DFT results

Calculations on AgCu2AsTe4 (space group I-42m) with MACE-MPA-0 (machine-learned potential) (remark: without LO-TO splitting) yield an ω_max(Γ) of 177 cm-1.

Calculations on ScAlO₃ (space group R3c) with DFT (r2SCAN) (remark: without LO-TO splitting) yield an ω_max(Γ) of 719 cm-1.

Calculations on Pt₅Mg (space group P4/mmm) (lattice fixed to that of Pt₅Ag) with DFT (r2SCAN) (remark: without LO-TO splitting) yield an ω_max(Γ) of 283 cm-1.

With DFT (LDA), we obtain for S (space group Cmme) (remark: without LO-TO splitting) an ω_max(Γ) of 733 cm-1. When S (Fddd) is measured, the highest zone-centre phonon is 476.8 cm⁻¹ (vibrational spectroscopy below 20 K).

With DFT-PBEsol, we obtain for AlVW (space group P3m1) (remark: without LO-TO splitting) an ω_max(Γ) of 320 cm-1.

With CHGNet 0.3.0 (machine-learned potential), we obtain for YGe₃ (space group Cmcm) (uniaxial strain ε = +1% along [010]) (remark: without LO-TO splitting) an ω_max(Γ) of 188 cm-1.

Calculations on alpha-WP₂ (uniaxial strain ε = +3% along [100]) with DFT (r2SCAN) (remark: without LO-TO splitting) yield an ω_max(Γ) of 449 cm-1. Measurements on unstrained WP2 (C2/m) find a highest zone-centre phonon of 508 cm⁻¹ (single crystal, Raman scattering).

With SevenNet-0 (machine-learned potential), we obtain for SrIr2O6 (space group P-31m) (remark: without LO-TO splitting) an ω_max(Γ) of 558 cm-1.

With vdW-DF3-opt2, we obtain for BaSi₂ (space group P4₃32) (remark: without LO-TO splitting) an ω_max(Γ) of 356 cm-1. When BaSi2 (orthorhombic, Pnma) is measured, the highest zone-centre phonon is 486 cm⁻¹ (film, Raman microscopy).

Calculations on Hf₄MoPd (space group P4/mmm) with MACE-MPA-0 (machine-learned potential) (remark: without LO-TO splitting) yield an ω_max(Γ) of 142 cm-1.

Calculations on In₃GaSbAs₃ (space group Amm2) with optPBE-vdW (remark: without LO-TO splitting) yield an ω_max(Γ) of 215 cm-1.

Calculations on BaMnCoP₂ (space group I4̄m2) with hybrid DFT (HSE06) (remark: without LO-TO splitting) yield an ω_max(Γ) of 443 cm-1.